Within MACE-MPA-0 (machine-learned potential), TaAlN2 (space group P3m1, trigonal) (remark: without LO-TO splitting) is found to have a highest zone-center phonon frequency of 659 cm⁻¹.

SnSi3 (space group P3m1, trigonal) was studied in PET-OMAD-S (machine-learned potential) (remark: without LO-TO splitting), where its highest zone-center phonon frequency equals 455 cm⁻¹.

Within DFT-PBEsol, C54 TiSi2 (space group Fddd) (at 8 GPa) (remark: without LO-TO splitting) is found to have a highest zone-center phonon frequency of 474 cm⁻¹.

Within DFT-PBE, zinc-blende InSb (space group F-43m) (at 6 GPa) (remark: without LO-TO splitting) is found to have a highest zone-center phonon frequency of 195 cm⁻¹. Experimentally, InSb (F-43m) at ambient pressure has a highest zone-centre phonon of 184.8 cm⁻¹.

hexagonal close-packed Zr was studied in DFT-r2SCAN (remark: without LO-TO splitting), where its highest zone-center phonon frequency equals 145 cm⁻¹.

ZnSe (-2% [001] uniaxial strain) was studied in DFT-PBEsol (remark: without LO-TO splitting), where its highest zone-center phonon frequency equals 212 cm⁻¹. Measurements on unstrained ZnSe (zinc blende, F-43m) find a highest zone-centre phonon of 205 cm⁻¹ (powder, 300 K, Raman scattering).

GaAl3As4 (space group I-42m, tetragonal) was studied in DFT-PBEsol (remark: without LO-TO splitting), where its highest zone-center phonon frequency equals 371 cm⁻¹.

Within SevenNet-0 (machine-learned potential), CuBaAs (space group P-6m2, hexagonal) (remark: without LO-TO splitting) is found to have a highest zone-center phonon frequency of 129 cm⁻¹.

Within PET-OMAD-S (machine-learned potential), LiAg2Si (space group Fm-3m, cubic) (remark: without LO-TO splitting) is found to have a highest zone-center phonon frequency of 355 cm⁻¹.

RbN3 (space group R-3m, rhombohedral) was studied in SevenNet-l3i5+D3(BJ) (machine-learned potential) (remark: without LO-TO splitting), where its highest zone-center phonon frequency equals 2187 cm⁻¹. Experiment gives RbN3 (I4/mcm) a highest zone-centre phonon of 2008 cm⁻¹ (infrared).

rock-salt TlCl (space group Fm-3m, cubic) was studied in DFT-PBEsol (remark: without LO-TO splitting), where its highest zone-center phonon frequency equals 78 cm⁻¹. In experiments on TlCl (Pm-3m), the zone-centre TO phonon is 63.71 cm⁻¹.

B2 YZn (space group Pm-3m) (-3% uniaxial strain along [001]) was studied in DFT-r2SCAN (remark: without LO-TO splitting), where its highest zone-center phonon frequency equals 151 cm⁻¹.